When unstrained ZnS (F-43m) is measured, the highest zone-centre phonon is 277 cm⁻¹ (Raman scattering at room temperature). At the DFT-PBEsol level, 10H-ZnS (P63mc) (-1.6% biaxial strain in the (0001) plane) (remark: without LO-TO splitting) shows a top zone-centre optical mode of 347 1/cm.